Calculated properties

Q: What does PBEsol give for WInO4 (Cmmm, orthorhombic) (+1% biaxial strain in the (001) plane)?
A: The computed bandgap energy is 0.0 eV.

Task: estimate the r2SCAN+D3(BJ) result for InGaAlVAs4 (Pm, monoclinic) (+2.4% uniaxial strain along [100], other dimensions held).
Answer: net spin moment 0.2 Bohr magnetons per atom

Task: estimate the r²SCAN result for BaZrWO6 (P312).
Answer: harmonic mean of the directional hole effective masses 1.171 m_e

Q: What does PBEsol give for Sr3AsSb (Pmmn, orthorhombic)?
A: The ΔEf is -1.1 eV/atom.

Q: What does r²SCAN give for Sr2ScTaO6 (P4/mmm) (remark: doubtful)?
A: The harmonic mean of the directional hole effective masses is 0.794 m_e.

Task: estimate the PBEsol result for ordered Na0.5K1.5S (P-4m2, tetragonal) (remark: without LO-TO splitting).
Answer: maximum zone-center phonon frequency (no LO-TO splitting) 205 cm⁻¹

Task: estimate the PET-OMat-S (machine-learned potential) result for Sn5S2Se2Te (R3m, rhombohedral) (-1.2% biaxial strain in the (10-10) plane) (remark: without LO-TO splitting).
Answer: maximum zone-center phonon frequency (no LO-TO splitting) 217 cm⁻¹

Q: What does PET-MAD-S 1.6 (machine-learned potential) give for TaIrGe (F-43m) (+2% biaxial strain in the (110) plane, other dimensions held)?
A: The strain energy Es is 18.77 meV/atom and the average in-plane stress (tensile positive) is 8.010 GPa.

Task: estimate the LDA result for YCoSi (P4/nmm, tetragonal).
Answer: DOS within ~0.2 eV of EF 0.991 states/eV per atom and maximum site-projected spin moment 0.000 Bohr magnetons

Q: What does r²SCAN give for BaHfAs2O8 (C2/m, monoclinic)?
A: The atomic volume is 16 Å³ per atom.

Q: What does PBEsol give for SrMgAuAg (R3m, rhombohedral)?
A: The lowest q = 0 optical phonon frequency ν_opt (minus sign if imaginary) is 79.44 cm⁻¹, the basal-plane resistivity due to electron-phonon scattering at 300 K is 7.787 uOhm cm, the ρph(300 K) along c is 18.63 uOhm cm, the λep is 0.273 and the electron MFP at 300 K is 14.21 nm.

Q: What does BEEF-vdW give for Li2AuGa (F-43m)?
A: The atomic volume is 15 Å³ per atom.
In experiments on Li2AuGa (F-43m), the volume is 14.81 Å³/atom (diffraction).

Q: What does HSE03 give for Ge3Si3C2 (R3m)?
A: The DOS within ~0.2 eV of EF is 0.107 states/eV per atom.

Task: estimate the PBEsol result for Y2HfN3 (P-3m1, trigonal).
Answer: incompressibility 206 GPa

Task: estimate the LDA result for PtAu5 (Cmmm) (-2.4% biaxial strain in the (100) plane).
Answer: DOS within ~0.2 eV of EF 0.293 states/eV per atom

Task: estimate the PBEsol result for Sc3SnO (Pm-3m) (on the lattice of La3SnO).
Answer: DOS within ~0.2 eV of EF 1.604 states/eV per atom

Task: estimate the rev-vdW-DF2 result for AgZn2I5 (P1, triclinic).
Answer: computed bandgap energy 2.1 eV

Q: What does SG4 give for Mg2PtO4 (Cmmm, orthorhombic)?
A: The computed bandgap energy is 1.9 eV.

Q: What does HISS give for Ca2N2Cl (C2/c, monoclinic)?
A: The atomic volume is 17 Å³ per atom.

Q: What does ωB97X give for ZnSiPSb (I212121) (on the lattice of ZnSiPAs)?
A: The computed bandgap energy is 5.0 eV.

Task: estimate the PET-OMat-S (machine-learned potential) result for L12-ordered CrPt3 (+0.75% biaxial strain in the (001) plane).
Answer: strain energy Es 1.374 meV/atom and average in-plane stress (tensile positive) 1.917 GPa

Q: What does r2SCAN+D3(BJ) give for hafnium nitride iodide (HfNI) (P4/nmm, tetragonal) (on the lattice of ThNI)?
A: The computed lowest direct bandgap is 1.390 eV.

Task: estimate the r²SCAN result for Cd2HgS2Te (P3m1, trigonal) (remark: without LO-TO splitting).
Answer: maximum zone-center phonon frequency (no LO-TO splitting) 286 cm⁻¹

Q: What does r²SCAN give for In4P2AsSb (P3m1, trigonal) (-2% biaxial strain in the (0001) plane)?
A: The strain along the (0001) plane normal is 1.111 %.